Simulation summary

According to r2SCAN, CuInO3 (Cmcm, no. 63) (spin-unpolarized) has a volume of 11.4 Å³/atom. At the r2SCAN level, ScHfRe3Al (R3m, no. 160) shows a volume of 17.0 Å³/atom. At the r2SCAN+rVV10 level, (H3O)2(NO2)(NO3)3 (P1, no. 1) shows a volume of 11.3 Å³/atom. At the r2SCAN+rVV10 level, HgIn2GeN4 (I-42m, no. 121) shows a volume of 14.4 Å³/atom. At the r2SCAN level, CsTa28Nb16Sb8 (P4/mmm, no. 123) shows a volume of 22.0 Å³/atom. According to r2SCAN, NaLa4Pd15 (R-3m, no. 166) has a volume of 18.0 Å³/atom. According to r2SCAN, Zr6Ge2Si9P (P-1, no. 2) has a volume of 17.0 Å³/atom. According to r2SCAN, KLaNb4O12 (Pmn2_1, no. 31) has a volume of 13.3 Å³/atom. At the r2SCAN level, yttrium arsenate (P2_1/c, no. 14) shows a volume of 12.4 Å³/atom. Measurements on YAsO4 (I41/amd) find a volume of 12.40 Å³/atom (diffraction). According to r2SCAN, Ti5Hg3B4CN (P3m1, no. 156) has a volume of 12.5 Å³/atom. According to r2SCAN, SrSi4O9 (Ama2, no. 40) has a volume of 14.1 Å³/atom. At the HSE06 level, Sc2VO5 (Cmcm, no. 63) shows a volume of 12.2 Å³/atom. When Sc2VO5 (I-4) is measured, the volume is 11.08 Å³/atom (296 K, diffraction).